With r2SCAN, we obtain for ThCr2Si2-type SrCo2Si2 a formation energy of -0.46 eV/atom.
With HSE06, we obtain for TlY(BO3)2 (R-3, no. 148) a formation energy of -2.41 eV/atom.
With r2SCAN, we obtain for Mg2Zr (I4/mmm) (no spin) a formation energy of 0.01 eV/atom.
With r2SCAN, we obtain for HfPtZn2 (Fm-3m) a formation energy of -0.52 eV/atom.
With r²SCAN+rVV10, we obtain for Sr2Ga2GeO7 (P-42_1m, no. 113) a formation energy of -2.55 eV/atom.
With r2SCAN, we obtain for MgHfO3 (R-3, no. 148) a formation energy of -3.41 eV/atom.
With r²SCAN+rVV10, we obtain for HfW17Se36 (P-6m2, no. 187) a formation energy of -0.63 eV/atom.
Calculations on Ni4SnSb12 (Im-3) with r²SCAN+rVV10 yield a formation energy of -0.07 eV/atom.
Calculations on α-ThSi2 with r2SCAN yield a formation energy of -0.61 eV/atom. In the lab, it shows a formation enthalpy of -166.8 kJ/mol (298 K, direct synthesis calorimetry).
Calculations on BaSrZrNbO6 (F-43m, no. 216) with PBEsol yield a formation energy of -3.13 eV/atom.
Calculations on CsPbIBr2 (P4/mbm, no. 127) with r²SCAN+rVV10 yield a formation energy of -1.37 eV/atom.
Calculations on HfGa (Pnma) with r2SCAN yield a formation energy of -0.60 eV/atom.